{"formula": "cubic perovskite barium metasilicate", "xc": "HSE06", "computed VBM–CBM gap [eV]": 3.16}
{"formula": "MnAcSi", "sg": "P6_3/mmc", "xc": "r2SCAN", "crystallographic density Dx [g/cm³]": 6.77, "energy above the convex hull of competing phases [meV/atom]": 74, "cohesion energy [eV atom⁻¹]": 4.26, "electronic density of states at the Fermi level N(EF) [per eV per atom]": 0.61}
{"formula": "PtBa2O3", "sg": "Immm", "xc": "HSE06", "computed direct band gap [eV]": 1.87, "crystallographic density Dx [g/cm³]": 8.19, "energy above the convex hull of competing phases [meV/atom]": -42}
{"formula": "Zn2Cd2RbSb3", "sg": "R-3m", "xc": "r2SCAN+rVV10", "magnetic moment [μB per atom]": 0.00}
{"formula": "iron monophosphide", "sg": "P4_2/mmc", "experiment": "FeP (MnP-type orthorhombic, helimagnetic, Pnma): ordered moment 0.46 μB (for Fe, neutron diffraction)", "xc": "PBE", "maximum on-site magnetic moment [Bohr magnetons]": 0.86, "saturation magnetisation μ_0M_s [T]": 0.00, "Fermi-level spin polarization magnitude [%]": 0.0, "magnetic energy difference ΔE = E_other − EFM (lowest-energy other order) [meV per magnetic atom]": -16}
{"formula": "GaIn6Sm", "sg": "P4/mmm", "xc": "r2SCAN", "crystallographic density Dx [g/cm³]": 7.54, "electronic density of states at the Fermi level N(EF) [per eV per atom]": 0.426}
{"formula": "Li4Br3Cl", "sg": "I-42m", "xc": "an optimally tuned hybrid (PBE-based)", "tuned short-range Fock exchange fraction α [%]": 53.3, "spread Ω of the Wannier function used in the optimal tuning [Å²]": 1.68}
{"formula": "GaNb5Zr4", "sg": "P4mm", "xc": "PBE", "crystallographic density Dx [g/cm³]": 7.53, "energy above the convex hull of competing phases [meV/atom]": 56, "cohesion energy [eV atom⁻¹]": 6.32, "electronic density of states at the Fermi level N(EF) [per eV per atom]": 1.29}
{"formula": "spinel magnesium scandium sulfide", "experiment": "band gap 3.0 eV (powder, 300 K, optical)", "xc": "HSEsol", "computed VBM–CBM gap [eV]": 2.53}
{"formula": "In3AgSb2Te2", "sg": "P-4m2", "case": "NSP calculation", "xc": "r2SCAN+rVV10", "shear modulus [GPa]": 17, "modulus of elasticity in tension [GPa]": 46}
{"formula": "Au3Ho", "sg": "C2/m", "xc": "r2SCAN", "remark": "4f moments left out", "magnetic moment [μB per atom]": 0.00}
{"formula": "Fe4NaS4", "sg": "Cmmm", "xc": "r2SCAN+rVV10", "magnetic moment [μB per atom]": 0.00}
{"formula": "Ag2SrSiS4", "sg": "I-42m", "case": "gap: HSE06, wavelength: 589, thickness: 500", "xc": "an independent-particle absorption spectrum (r2SCAN+rVV10, shifted to HSE06's gap)", "computed absorption onset relative to the band gap [eV]": 1.43, "spread of the absorption onset energy E_onset between polarisations [eV]": 0.19, "abs. coeff. (589 nm) [per μm]": 0.00, "theoretical maximum solar cell efficiency for a film 500 nm thick [%]": 2.3, "refractive index at 589 nm": 2.52, "birefringence Δn at 589 nm": 0.216}
{"formula": "perovskite UBaS3", "xc": "r2SCAN+rVV10", "E_form [eV atom⁻¹]": -2.11}
{"formula": "Ni3CsSe2S2", "sg": "P-3m1", "xc": "PBE", "magnetic moment [μB per atom]": 0.09}
{"formula": "perovskite potassium magnesium hydride", "xc": "r2SCAN+rVV10", "crystallographic density Dx [g/cm³]": 1.75, "energy above the convex hull of competing phases [meV/atom]": -19, "cohesion energy [eV atom⁻¹]": 2.33}
{"formula": "MnCoIrGe", "sg": "F-43m", "xc": "r2SCAN", "E_form [eV atom⁻¹]": -0.35}
{"formula": "Cr2Rb3Cl9", "sg": "R3m", "xc": "r2SCAN+U", "magnetic moment [μB per atom]": 0.00}
{"formula": "BeSi2P2", "sg": "I4_1/amd", "xc": "r2SCAN", "incompressibility [GPa]": 99}
{"formula": "Pt5SrTe", "sg": "P4/mmm", "xc": "r2SCAN", "magnetic moment [μB per atom]": 0.00}
{"formula": "GaZnVTi", "sg": "F-43m", "xc": "r2SCAN", "crystallographic density Dx [g/cm³]": 6.54, "energy above the convex hull of competing phases [meV/atom]": 144, "cohesion energy [eV atom⁻¹]": 3.62, "electronic density of states at the Fermi level N(EF) [per eV per atom]": 0.73}
{"formula": "NaAlSe2", "sg": "I4/mcm", "xc": "HSE06", "E_form [eV atom⁻¹]": -1.16}
{"formula": "lithium tetrafluoroberyllate", "sg": "Pbam", "xc": "HSE06", "computed direct band gap [eV]": 11.15}
{"formula": "Ni2AsSe", "sg": "P-6m2", "xc": "r2SCAN", "volume [Å³ per atom]": 14.7}
{"formula": "CdCa2P2", "sg": "Cmc2_1", "experiment": "optical gap 1.98 eV (at an unstated temperature, by optical measurements)", "xc": "HSE06", "computed direct band gap [eV]": 2.05}
{"formula": "Mn4NCl5", "sg": "C2/m", "xc": "r2SCAN+U+rVV10", "volume [Å³ per atom]": 18.8}
{"formula": "ZrYbO3", "sg": "R-3", "xc": "HSE06", "computed direct band gap [eV]": 2.06}
{"formula": "SnMnTl2Te4", "sg": "I-42m", "xc": "r2SCAN", "maximum on-site magnetic moment [Bohr magnetons]": 4.41, "saturation magnetisation μ_0M_s [T]": 0.00, "magnetic energy difference ΔE = E_other − EFM (lowest-energy other order) [meV per magnetic atom]": -14}
{"formula": "Lu4Hf3N4S6", "sg": "Pm", "xc": "HSE06", "E_form [eV atom⁻¹]": -1.97}
{"formula": "YbPt", "sg": "Pm-3m", "xc": "r2SCAN", "crystallographic density Dx [g/cm³]": 15.01, "energy above the convex hull of competing phases [meV/atom]": 32, "cohesion energy [eV atom⁻¹]": 5.02, "electronic density of states at the Fermi level N(EF) [per eV per atom]": 2.22}
{"formula": "SnTaS2", "sg": "P63/mmc", "xc": "PBE", "shear modulus [GPa]": 31, "modulus of elasticity in tension [GPa]": 82}
{"formula": "ZnBaS2", "sg": "P3_121", "xc": "r2SCAN", "E_form [eV atom⁻¹]": -1.66}